DFT results

Crystal; Space group; System; experiment; Functional; Remark; V/N [A^3/atom]
SnSi₃C₄; P-43m; uniaxial strain ∥ [111]: -3.6%; -; PBE+D3; -; 11.4
Co₂MoTiSi₂; Pmc2₁; -; -; PET-OMat-S+D3(BJ) (machine-learned potential); -; 12.3
MgHgZnO3; Cm; at 8 GPa; -; PET-OMat-S (machine-learned potential); -; 13.2
WTiO₅; Amm2; -; -; DFT-PBE; -; 13.3
InCrF₅; Immm; -; -; DFT-PBEsol; doubtful; 15.1
GeSi7; R3; -; -; GFN1-xTB (tight binding); -; 20.5
Ge₃Si; C2/m; biaxially strained by -3% in the (001) plane; -; PET-MAD-S 1.6 (machine-learned potential); -; 21.3
body-centered cubic titanium; -; -; volume = 17.68 Å³/atom (298 K, diffraction); DFT-PBEsol; -; 16.5